Within PBEsol, ZrPb₂GeN₄ (Cm, #8) (pressurized to 15 GPa) is found to have a V/N of 14.2 Å³ per atom.
Within r²SCAN, cubic VCaO₃ (remark: doubtful) is found to have a V/N of 10.8 Å³ per atom.
MnFeCo2 (P2/m) was studied in PBEsol, where its V/N equals 10.9 Å³ per atom.
Sn₄CuAu₃ (P2/m, #10) ((010) biaxial strain, ε = -1.6%) was studied in PET-MAD-S 1.6 (machine-learned potential), where its V/N equals 21.6 Å³ per atom.
hexagonal diamond (C) (pressurized to 2 GPa) was studied in PBEsol+D3, where its V/N equals 5.6 Å³ per atom. When C (P63/mmc) at ambient pressure is measured, the volume is 5.56 Å³/atom (diffraction).
GeBiTe₂ (R3̄m, #166) was studied in PBEsol, where its V/N equals 28.4 Å³ per atom.
Within PET-OMat-S (machine-learned potential), B31 MnP (uniaxial strain ∥ [010]: +3%) is found to have a V/N of 12.3 Å³ per atom. In the lab, unstrained MnP (Pnma) shows a volume of 12.34 Å³/atom (diffraction).
Within PET-OMat-S (machine-learned potential), ordered Ge₀.₅Si₂.₅C (R3m, #160) ((0001) biaxial strain, ε = +1%) is found to have a V/N of 15.3 Å³ per atom.
antiperovskite BiCa₃N was studied in SevenNet-l3i5 (machine-learned potential), where its V/N equals 23.8 Å³ per atom. As measured, BiCa3N (Pm-3m) has a volume of 23.36 Å³/atom (diffraction).
Within PBEsol, ordered Mg₀.₂₅Cd₀.₅Zn₀.₂₅Se (Cm, #8) is found to have a V/N of 26.3 Å³ per atom.
Within LDA, ordered Ga₀.₅Al₀.₅Sb (R3m, #160) is found to have a V/N of 28.1 Å³ per atom.
ordered In₀.₅Al₀.₅P₀.₅As₀.₅ (Pmm2, #25) ((001) biaxial strain, ε = -1.5%) was studied in PBE, where its V/N equals 24.4 Å³ per atom.
Within PET-OMat-S (machine-learned potential), SnAuCu₂ (F4̄3m, #216) is found to have a V/N of 16.5 Å³ per atom.
Within PBE, MnFe5Co (Cm) (+0.5% biaxial strain in the (100) plane) is found to have a V/N of 11.5 Å³ per atom.
B₆N₅As (Amm2, #38) was studied in PBE+D3(BJ), where its V/N equals 10.0 Å³ per atom.
ordered Ge₀.₁Si₀.₉ (R3m, #160) was studied in Tersoff (force field), where its V/N equals 20.3 Å³ per atom.
L11 CuNi was studied in EAM (force field), where its V/N equals 11.3 Å³ per atom.
Within PET-MAD-S 1.6 (machine-learned potential), ordered Ge₂.₅Si₀.₅N₄ (I4̄, #82) ((001) biaxial strain, ε = -2.4%) is found to have a V/N of 10.7 Å³ per atom.
Within PBEsol, HgMg₂S₂Se (P3m1, #156) is found to have a V/N of 24.6 Å³ per atom.
PdWGe (P6̄2m, #189) was studied in SevenNet-0 (machine-learned potential), where its V/N equals 15.2 Å³ per atom.
WS₃ (P6/mmm, #191) was studied in PBE, where its V/N equals 27.9 Å³ per atom.
Within AM05, rock salt NaI ((111) biaxial strain, ε = -0.5%) is found to have a V/N of 34.0 Å³ per atom. Measurements on unstrained NaI (Fm-3m) find a volume of 33.90 Å³/atom (diffraction).
Within GFN1-xTB (tight binding), Si (Pm-3m) is found to have a V/N of 17.4 Å³ per atom. When Si (Fd-3m) is measured, the volume is 20.02 Å³/atom (300 K, diffraction).
Within EAM (force field), CoAl (R3̄m, #166) (remark: doubtful: it relaxed to a cell whose proportions differ from the given one's by over 8%) is found to have a V/N of 13.7 Å³ per atom.